PtCoO2 [R-3m], +3.38% shear strain between [1-100] and [0001] by HISS → computed energy gap 0.00 eV; vs measured: unstrained PtCoO2 (delafossite 3R, R-3m): band gap 0 eV (metallic, no gap)
Fe3Ir [P4/mmm], +3.6% biaxial strain in the (001) plane by DFT (LDA) → DOS within ~0.2 eV of EF 0.835 states/eV per atom, Fermi velocity averaged over the Fermi surface 3.093 10⁵ m/s, spin polarization near the Fermi level -13.75 %, largest atomic spin magnetic moment 2.739 μB
ScAgCu2F8 [I-4, tetragonal] by DFT-HSE06 → largest atomic spin magnetic moment 0.851 μB
Co4PtFe [Pmm2, orthorhombic] by BEEF-vdW → net spin moment 1.65 μ_B/atom
V2MoSn [Ama2, orthorhombic] by SevenNet-0 (machine-learned potential) → compression modulus 179 GPa
Mg5ZnSSe5 [R3, rhombohedral] by DFT-HSE06 → heat of formation -1.35 eV atom⁻¹
Rb2Na2Pb4SbAs3 [Cm], +2% biaxial strain in the (001) plane by MS0 → computed lowest direct band-gap energy E_dir 0.624 eV
NaAc2FeSe6 [Fm-3m, cubic] by DFT-HSE06 → DOS within ~0.2 eV of EF 0.238 states/eV per atom, spin polarization near the Fermi level 26.19 %, largest atomic spin magnetic moment 3.346 μB
LaAu5 [F-43m] by DFT-HSE06 → compression modulus 117 GPa
Ta2Nb2VC5 [R3m, rhombohedral] by vdW-DF-C09 → DOS within ~0.2 eV of EF 0.390 states/eV per atom
ScTaP2 [P4/mmm, tetragonal] by DFT-r2SCAN → volume 17.0 Å³ per atom
MnNi3Co3Pt [P4mm, tetragonal] by PBEsol+DMFT → computed energy gap 0.00 eV
Au3Ni4In2 [C2/m, monoclinic] by vdW-DF3-opt1 → computed energy gap 0.00 eV
CuClI [P1, triclinic], P1 ordering, 50% unlike pairs by DFT (LDA) → DOS within ~0.4 eV of EF 0.563 states/eV per atom
CoCu3Pt4 [P4/mmm, tetragonal], same cell size and shape as CoCu3Al4 by DFT-PBEsol → net spin moment 0.35 μ_B/atom
Ag2HgSnS4 [Ama2] by PBEsol+D3 → computed energy gap 0.00 eV; vs measured: Ag2HgSnS4 (orthorhombic): band gap 1.45 eV (77 K)
B19 TiPt [Pmma], +2% biaxial strain in the (100) plane by DFT-r2SCAN → volume 15.8 Å³ per atom; vs measured: unstrained TiPt (Pm-3m): volume 16.26 Å³/atom (diffraction)
HgCd3S4 [R3m, rhombohedral] by DFT-PBEsol → electron effective mass 0.06 m₀
silver [Fm-3m, cubic], -0.75% (111) biaxial strain by LAK (remark: doubtful: the k-mesh, or the interpolation on it, may be too coarse) → volume 19.1 Å³ per atom; vs measured: unstrained Ag (Fm-3m): volume 16.87 Å³/atom (diffraction)
AuBiS [P1, triclinic] by TM (remark: doubtful: the gap is so narrow that the bands may be crossed or inverted) → computed lowest direct band-gap energy E_dir 0.363 eV
Cr3Si-type trimolybdenum silicide by rMS-RPBEl → R at 589 nm 58.95 %, optical constant n at 589 nm 4.443, extinction coefficient at 589 nm 3.696, optical constant n at 193 nm 1.791, extinction coefficient at 193 nm 2.795
Sr4RhAg3 [R-3m, rhombohedral], same cell size and shape as Ca4RhAg3 by DFT-HSE06 → computed energy gap 0.00 eV
LaPt4ZnGa2 [R-3m, rhombohedral] by vdW-DF2 → DOS within ~0.2 eV of EF 0.393 states/eV per atom
rhombohedral lanthanum ferrite, uniaxial [11-20] strain of -2% by DFT-HSE06 → largest atomic spin magnetic moment 4.049 μB; vs measured: unstrained LaFeO3 (Pnma): ordered moment 4 μB (for Fe, 290 K, neutron powder diffraction)
K2HgSiTe4 [I-42m] by PET-MAD-S 1.6 (machine-learned potential) (remark: without LO-TO splitting) → highest phonon wavenumber at q = 0 (without LO–TO splitting) 335 cm⁻¹
Y3Sc3B2N8 [R3m, rhombohedral] by PET-OMat-S (machine-learned potential) → lowest zone-center optical phonon frequency (negative if imaginary) -533.1 cm⁻¹
Ba2AlNbO6 [Fm-3m] by DSH → computed lowest direct band-gap energy E_dir 5.587 eV
Sb2STe2 [P2/m, monoclinic], uniaxial [010] strain of +1% by HSE06+D3 → computed lowest direct band-gap energy E_dir 0.598 eV, median optical transition energy 2.297 eV, strain energy 0.592 meV atom⁻¹, uniaxial stress (+ tensile, − compressive) 0.637 GPa
SrCdSSe [R3m, rhombohedral] by MACE-MPA-0 (machine-learned potential) → heat of formation -1.28 eV atom⁻¹
Co2PdPt4 [I4mm, tetragonal] by EAM (force field) → VRH shear modulus G 68.12 GPa, VRH-averaged elastic modulus E 187.3 GPa, C11 365.4 GPa, C12 186.6 GPa, C13 220.8 GPa, C33 272.7 GPa
CdZnTe2 [P-4m2, tetragonal], uniaxial [110] strain of +3% by DFT-HSE06 → cell length a 4.521 Å, c-axis lattice parameter 6.320 Å, ρ 5.569 g cm⁻³, nearest-neighbor distance averaged over all atoms 2.725 Å, d_min(Cd–first shell) 2.829 Å, longest Cd bond length in the first coordination shell 2.829 Å
delafossite YCuO2 [R-3m, rhombohedral], (10-10) biaxial strain, ε∥ = +2.4%, ε⊥ = 0 by G0W0+BSE → lowest direct exciton binding energy 1.145 eV, photon energy of the first optically allowed exciton resonance 3.487 eV, index of refraction at 589 nm (excitons included) 2.315